DFT results

formula	space group	case	functional	remark	result	lab value
orthorhombic NiGe	Pnma, No. 62	(100) face, film thickness 10.8 Å	GGA-PBEsol	doubtful: it includes the strain energy of another functional's geometry	E_surf 2.02 J m-2	-
triclinic NbWMo2S8	P1, No. 1	-	PBE+D3(BJ)	-	unit-cell edge length a 3.192 Å; lattice parameter b 5.535 Å; c-axis lattice parameter 12.36 Å	-
zinc-blende HgTe	-	-	GGA-PBEsol	doubtful	speed of sound (longitudinal, polycrystalline) 2.699 km s⁻¹; polycrystalline shear wave velocity 1.208 km s⁻¹; Debye temperature from elastic constants 124.5 K	longitudinal speed of sound 2.76 km/s (298 K), Debye temperature 141 K (from elastic constants, from ultrasonic elastic constants)
orthorhombic CaZrSi2	Amm2, No. 38	(010) face, film thickness 10.2 Å	GGA-PBE	-	electron work function 3.59 eV	-
tetragonal SrN2	I4/mmm, No. 139	-	r²SCAN	doubtful: it includes the strain energy of another functional's geometry	E_form -0.59 eV atom⁻¹	-
wurtzite ZnO	P63mc	N substituting for O, 1 in 18	GGA-PBE	-	total spin moment ms of the cell 0.997 Bohr magnetons; largest single-site spin moment (m_max) 0.292 Bohr magnetons	-
InAlGa2Sb4	Pmm2	-	MACE-MPA-0 (machine-learned potential)	-	speed of sound (longitudinal, polycrystalline) 3.902 km s⁻¹; polycrystalline shear wave velocity 2.125 km s⁻¹; Debye temperature from elastic constants 224.0 K	-
rhombohedral LaY	R-3m, No. 166	(10-10) face, film thickness 4.2 Å	GGA-PBE	-	N(E) within ~0.2 eV of EF 2.388 states/eV per atom	-
orthorhombic SnSi2Ge3	Imm2, No. 44	neutral missing Ge atom (next to 2 Ge and 2 Sn), 30-atom supercell, referenced to the pure elements	SevenNet-l3i5 (machine-learned potential)	-	defect formation enthalpy ΔHf 1.02 eV	-
orthorhombic IrRhO4	Cmmm, No. 65	-	RPBE	-	E_form -0.72 eV atom⁻¹	-
As	-	(11-20) film, about 10 Å thick	r²SCAN+rVV10	-	calculated band gap 0.00 eV	-
orthorhombic TiNbO4	Cmmm, No. 65	-	LDA	-	unit-cell edge length a 6.555 Å; lattice parameter b 6.674 Å; c-axis lattice parameter 2.939 Å; density 5.290 g/cc; mean nearest-neighbour (NN) spacing 1.968 Å; minimum distance between any two atoms 1.958 Å	-
monoclinic ZnSiS3	Cc, No. 9	(010) face, film thickness 11.1 Å	GGA-PBE	-	calculated band gap 1.78 eV	-
orthorhombic InGaAl2P3As	Ima2, No. 46	-	GFN1-xTB (tight binding)	-	average volume per atom 22.7 Å³/atom	-
orthorhombic SnGeSSe	Pmc2_1, No. 26	nanosheet, 1 layer thick	rev-vdW-DF2	-	electron effective mass 0.54 m_e	-
cubic RuAl2Co	Fm-3m, No. 225	-	GGA-PBEsol	-	N(E) within ~0.2 eV of EF 0.515 states/eV per atom; average electron speed at the Fermi level 4.674 10⁵ m/s	-
monoclinic W3Mo	P2_1/m, No. 11	-	GGA-PBEsol	-	unit-cell edge length a 5.225 Å; lattice parameter b 4.450 Å; c-axis lattice parameter 5.462 Å; density 17.20 g/cc; mean nearest-neighbour (NN) spacing 2.725 Å; angle β between the conventional lattice vectors a and c 100.0 deg	-
cubic Sn4Te3Se	Pm-3m, No. 221	-	GGA-PBE	-	K0 43 GPa	-
rhombohedral WTi3C4	R-3m, No. 166	-	rVV10	-	N(E) within ~0.4 eV of EF 0.288 states/eV per atom	-
monoclinic NiAl3	P2_1/m, No. 11	(010) face, film thickness 4.3 Å	GGA-PBE	doubtful	N(E) within ~0.2 eV of EF 0.555 states/eV per atom	-
orthorhombic BaBiO2Cl	Cmcm, No. 63	(100) face, film thickness 11.6 Å	r²SCAN+D3(BJ)	-	calculated band gap 2.29 eV	bulk BaBiO2Cl (Cmcm): band gap 3.71 eV (powder, UV-vis diffuse reflectance)
B2 HfCo	-	(110) face, film thickness 6.6 Å	GGA-PBEsol	not the ground state	electron work function 4.14 eV	-
hexagonal CoAg	P-6m2, No. 187	-	EAM (force field)	without LO-TO splitting	highest Γ-point phonon frequency 237 cm-1	-
Nb2OC	Imm2	-	SevenNet-0 (machine-learned potential)	-	arithmetic mean of the Voigt and Reuss shear moduli 85.31 GPa; Young's modulus E in the Hill approximation 230.1 GPa	-